First-principles data

Within DFT (r2SCAN), Zn2HfO4 (P4322) is found to have a cell volume per atom of 11.7 Å^3/atom.

hexagonal ordered Hf0.25Zr0.75 (P63/mmc, #194) was studied in DFT (r2SCAN), where its cell volume per atom equals 23.2 Å^3/atom.

hexagonal Co5Si3 (P63/mcm, #193) was studied in DFT (r2SCAN), where its cell volume per atom equals 10.9 Å^3/atom.

Within r2SCANh, arsenopyrite iron sulfarsenide is found to have a cell volume per atom of 14.1 Å^3/atom. Experiment gives it a volume of 14.62 Å³/atom (diffraction).

GaAlO2 (R-3m) was studied in DFT (r2SCAN), where its cell volume per atom equals 10.3 Å^3/atom.

cubic germanium monotelluride was studied in r2SCAN+rVV10, where its cell volume per atom equals 26.3 Å^3/atom. When it is measured, the volume is 27.27 Å³/atom (diffraction).

orthorhombic CrCs2Se3 (Cmcm, #63) was studied in DFT (r2SCAN), where its cell volume per atom equals 34.2 Å^3/atom.

Sr3B2S6 (C2/c) was studied in r2SCAN+rVV10, where its cell volume per atom equals 23.0 Å^3/atom. When it is measured, the volume is 23.05 Å³/atom (diffraction).

Within hybrid DFT (HSE06), B3 aluminium phosphide is found to have a cell volume per atom of 20.6 Å^3/atom.

Heusler GaVFe2 was studied in DFT (r2SCAN), where its cell volume per atom equals 12.2 Å^3/atom.

cubic Rh3Fe5 (Im-3m, #229) was studied in DFT (r2SCAN), where its cell volume per atom equals 13.1 Å^3/atom.

orthorhombic Ba2O5S (Ibam, #72) was studied in DFT (r2SCAN), where its cell volume per atom equals 20.1 Å^3/atom.

triclinic V6Cu7O19 (P-1, #2) was studied in r2SCAN+U+rVV10, where its cell volume per atom equals 10.6 Å^3/atom.

Within r2SCAN+rVV10, ilmenite-type lithium metaarsenate is found to have a cell volume per atom of 9.3 Å^3/atom. When it is measured, the volume is 9.48 Å³/atom (diffraction).

Within r2SCANh, Na2Pb3S4 (C2/c) is found to have a cell volume per atom of 33.2 Å^3/atom.

Within r2SCAN+rVV10, orthorhombic PdSrSb (Pnma, #62) is found to have a cell volume per atom of 24.6 Å^3/atom.

orthorhombic AlIn2Sb3 (Imm2, #44) was studied in r2SCAN+rVV10, where its cell volume per atom equals 32.7 Å^3/atom.

Within DFT (r2SCAN), KAl3Si3O10(OH)2 (Cc) is found to have a cell volume per atom of 11.2 Å^3/atom.

Ti3Mo3B4 (Amm2) was studied in DFT (r2SCAN), where its cell volume per atom equals 11.4 Å^3/atom.

rhombohedral ordered Mg0.8Hg0.2S (R3m, #160) was studied in hybrid DFT (HSE06), where its cell volume per atom equals 23.3 Å^3/atom.

Within hybrid DFT (HSE06), monoclinic rubidium thulium double tungstate (C2/c, #15) is found to have a cell volume per atom of 13.2 Å^3/atom.

Ho3Ga5O12 (Ia-3d) was studied in DFT (r2SCAN), where its cell volume per atom equals 11.4 Å^3/atom. Experimentally, it has a volume of 11.60 Å³/atom (300 K, diffraction).

tetragonal ZnLi6O4 (P42/nmc, #137) was studied in DFT (r2SCAN), where its cell volume per atom equals 8.9 Å^3/atom.

orthorhombic Mn2TaB4 (Immm, #71) was studied in DFT (r2SCAN), where its cell volume per atom equals 8.8 Å^3/atom.